Calculated properties

Al13Os4 (space group C2/m, monoclinic), tin incorporated on the aluminum sublattice (SnAl) (site 1 of 7), doped with 3.85% tin by DFT-PBE => lattice parameter along the a axis 17.83 Å, b-axis length 4.260 Å, unit cell dimension c 7.828 Å, average distance from the dopant site to its 10 nearest neighbors 2.929 Å, ΔV/V (per-atom volumes) 1.324 %
TiNbC2 (space group R-3m, rhombohedral), boron incorporated on the carbon sublattice (BC), doped with 12.5% boron by DFT-r2SCAN => lattice parameter along the a axis 3.134 Å, unit cell dimension c 15.31 Å, average distance from the dopant site to its 6 nearest neighbors 2.232 Å, ΔV/V (per-atom volumes) 1.174 %
InGaAlSb3 (space group P3m1, trigonal), zinc incorporated on the aluminum sublattice (ZnAl), 1 of 4 replaced by DFT-PBEsol => lattice parameter along the a axis 4.405 Å, unit cell dimension c 10.89 Å, average distance from the dopant site to its 4 nearest neighbors 2.617 Å, ΔV/V (per-atom volumes) -1.049 %
ordered In0.5Ga0.5S0.5Se0.5 (space group R3m, rhombohedral), chlorine incorporated on the sulfur sublattice (ClS) (next to 3 In), 1 of 8 replaced by r2SCAN+D3(BJ) => lattice parameter along the a axis 3.801 Å, unit cell dimension c 48.68 Å, average distance from the dopant site to its 3 nearest neighbors 2.728 Å, ΔV/V (per-atom volumes) 0.289 %
ScTe (space group P63/mmc, hexagonal), zirconium incorporated on the scandium sublattice (ZrSc), doped with 6.25% zirconium by DFT-r2SCAN => lattice parameter along the a axis 4.137 Å, unit cell dimension c 13.74 Å, average distance from the dopant site to its 6 nearest neighbors 2.960 Å, ΔV/V (per-atom volumes) -0.142 %
PdAu (space group R-3m, rhombohedral) by DFT-PBE => lattice parameter along the a axis 2.872 Å, unit cell dimension c 13.95 Å, calculated density 15.17 g/cm³, mean nearest-neighbour distance 2.856 Å, separation of the closest pair of atoms 2.856 Å
NiCoPtAl3 (space group P4mm) by DFT-PBE => lattice parameter along the a axis 2.873 Å, unit cell dimension c 9.316 Å, calculated density 8.504 g/cm³, mean nearest-neighbour distance 2.523 Å, separation of the closest pair of atoms 2.476 Å
C15 CaNi2 (space group Fd-3m) by DFT-PBEsol => lattice parameter along the a axis 7.070 Å; vs observed: a = 7.252 Å (cubic Laves phase, powder XRD)
ordered Hf0.4Zr0.4Ti0.2N (space group R3m, rhombohedral), tin incorporated on the hafnium sublattice (SnHf) (site 2 of 2), 1 of 8 replaced by DFT-r2SCAN => lattice parameter along the a axis 3.194 Å, unit cell dimension c 39.03 Å, average distance from the dopant site to its 6 nearest neighbors 2.232 Å, ΔV/V (per-atom volumes) 0.872 %
NiFe (space group R-3m) by DFT-PBE => lattice parameter along the a axis 2.519 Å, unit cell dimension c 12.39 Å
MoGeSi (space group I4mm, tetragonal) by DFT-PBE => lattice parameter along the a axis 3.278 Å, unit cell dimension c 8.087 Å, calculated density 7.518 g/cm³, mean nearest-neighbour distance 2.638 Å, separation of the closest pair of atoms 2.635 Å
ordered In0.5Ga0.5N (space group P-4m2, tetragonal), tin incorporated on the indium sublattice (SnIn), biaxially strained by -0.5% in the ordered crystal's own (001) plane, 1 out of 8 by DFT-PBEsol => lattice parameter along the a axis 3.320 Å, unit cell dimension c 4.826 Å, average distance from the dopant site to its 4 nearest neighbors 2.085 Å, ΔV/V (per-atom volumes) 0.337 %
Na7Al3O8 (space group P-1, triclinic), gallium incorporated on the aluminum sublattice (GaAl) (site 2 of 3), 1 of 6 replaced by DFT-r2SCAN => lattice parameter along the a axis 5.859 Å, b-axis length 7.949 Å, unit cell dimension c 11.28 Å, average distance from the dopant site to its 4 nearest neighbors 1.856 Å, ΔV/V (per-atom volumes) 0.696 %
rock-salt VC by DFT (LDA) => lattice parameter along the a axis 4.088 Å; vs observed: a = 4.15 Å (NaCl type)
Pb2P2S7 (space group C2, monoclinic) by DFT-PBEsol => lattice parameter along the a axis 11.77 Å, b-axis length 6.127 Å, unit cell dimension c 7.600 Å, calculated density 4.433 g/cm³, mean nearest-neighbour distance 2.186 Å, interaxial angle β in the conventional cell 106.7 °
Ag4Br3Cl (space group Pm-3m), Li substituting for Ag (next to 4 Br and 2 Cl), 1 in 16 by DFT-PBE => lattice parameter along the a axis 5.776 Å, average distance from the dopant site to its 6 nearest neighbors 2.807 Å, ΔV/V (per-atom volumes) -0.490 %
ordered SnS0.75Se1.25 (space group P1, triclinic), bromine incorporated on the sulfur sublattice (BrS) (site 3 of 3), 1 of 6 replaced by PBE+D3(BJ) => lattice parameter along the a axis 3.809 Å, b-axis length 6.557 Å, unit cell dimension c 12.56 Å, average distance from the dopant site to its 3 nearest neighbors 2.894 Å, ΔV/V (per-atom volumes) 2.473 %
BPS4 (space group I-4), Ge substituting for B, 1 in 5 by DFT-r2SCAN => lattice parameter along the a axis 5.409 Å, unit cell dimension c 8.272 Å, average distance from the dopant site to its 4 nearest neighbors 2.370 Å, ΔV/V (per-atom volumes) 5.804 %
ordered MoS0.75Se1.25 (space group P3m1, trigonal), phosphorus incorporated on the selenium sublattice (PSe) (site 5 of 5), doped with 20% phosphorus by r2SCAN+D3(BJ) => lattice parameter along the a axis 3.250 Å, unit cell dimension c 24.89 Å, average distance from the dopant site to its 3 nearest neighbors 2.408 Å, ΔV/V (per-atom volumes) -2.435 %
Ti3Nb3Al2C4 (space group P-3m1, trigonal), scandium incorporated on the niobium sublattice (ScNb) (3-fold site), doped with 11.1% scandium by DFT-PBE => lattice parameter along the a axis 3.121 Å, unit cell dimension c 18.88 Å, average distance from the dopant site to its 3 nearest neighbors 2.220 Å, ΔV/V (per-atom volumes) 0.922 %
ordered Ge0.75Si0.25 (space group R3m, rhombohedral), phosphorus incorporated on the silicon sublattice (PSi), 1 of 7 replaced by DFT-PBEsol => lattice parameter along the a axis 3.986 Å, unit cell dimension c 19.47 Å, average distance from the dopant site to its 4 nearest neighbors 2.431 Å, ΔV/V (per-atom volumes) 0.656 %
ordered Al0.5InGa0.5O3 (space group P-6m2, hexagonal), zinc incorporated on the indium sublattice (ZnIn), 1 of 6 replaced by DFT-PBE => lattice parameter along the a axis 3.309 Å, unit cell dimension c 12.07 Å, average distance from the dopant site to its 6 nearest neighbors 2.145 Å, ΔV/V (per-atom volumes) -1.355 %
Mg2MoN2Cl (space group P-6m2, hexagonal), tungsten incorporated on the molybdenum sublattice (WMo), 1 of 4 replaced by DFT-PBEsol => lattice parameter along the a axis 3.059 Å, unit cell dimension c 9.665 Å, average distance from the dopant site to its 6 nearest neighbors 2.176 Å, ΔV/V (per-atom volumes) 0.009 %
NbPSe (space group Immm) by DFT-PBEsol => lattice parameter along the a axis 3.428 Å, b-axis length 4.805 Å, unit cell dimension c 12.38 Å, calculated density 6.606 g/cm³, mean nearest-neighbour distance 2.507 Å, separation of the closest pair of atoms 2.270 Å; vs observed: a = 3.462, b = 4.821, c = 12.33 Å (diffraction, on the paper's own axes)
IrO2 (space group Pa-3), Fe substituting for Ir, 1 in 8 by DFT-PBEsol => lattice parameter along the a axis 4.841 Å, average distance from the dopant site to its 6 nearest neighbors 1.927 Å, ΔV/V (per-atom volumes) -2.168 %
Ti8C5 (space group R-3m, rhombohedral) by DFT-PBEsol => lattice parameter along the a axis 6.076 Å, unit cell dimension c 14.73 Å; vs observed: a = 6.115, c = 14.9 Å (trigonal ordered)
rhombohedral perovskite LaAlO3, hafnium incorporated on the lanthanum sublattice (HfLa), 1 of 8 replaced by DFT-PBEsol => lattice parameter along the a axis 5.332 Å, unit cell dimension c 13.06 Å, average distance from the dopant site to its 12 nearest neighbors 2.605 Å, ΔV/V (per-atom volumes) -0.671 %
Sb4S3Se3 (space group Pm), Te substituting for Se (site 5 of 6), 1 in 12 by PBE+D3(BJ) => lattice parameter along the a axis 11.16 Å, b-axis length 3.926 Å, unit cell dimension c 11.44 Å, average distance from the dopant site to its 3 nearest neighbors 2.924 Å, ΔV/V (per-atom volumes) 1.004 %
alpha-cristobalite SiO2 (space group P41212, tetragonal) by DFT-PBEsol => lattice parameter along the a axis 5.026 Å, unit cell dimension c 7.003 Å; vs observed: a = 4.971, c = 6.918 Å (tetragonal)
Sn2SO, sheet by DFT-PBEsol => lattice parameter along the a axis 3.600 Å, b-axis length 4.395 Å, mean nearest-neighbour distance 2.256 Å, vertical distance between the top and bottom atoms 2.766 Å, mean separation ⟨d⟩ between oxygen and its 3 closest neighbors 2.167 Å, mean separation ⟨d⟩ between sulfur and its 3 closest neighbors 2.595 Å
Mg4AsCl5 (space group P31m, trigonal), bromine incorporated on the chlorine sublattice (BrCl) (site 2 of 2), 1 of 15 replaced by DFT-PBEsol => lattice parameter along the a axis 7.534 Å, unit cell dimension c 5.137 Å, average distance from the dopant site to its 3 nearest neighbors 2.603 Å, ΔV/V (per-atom volumes) 1.449 %
HfWO5 (space group Pm, monoclinic), chlorine incorporated on the oxygen sublattice (ClO) (site 5 of 5), 1 of 20 replaced by DFT-r2SCAN => lattice parameter along the a axis 3.845 Å, b-axis length 3.771 Å, unit cell dimension c 6.878 Å, average distance from the impurity site to its closest neighbour 2.541 Å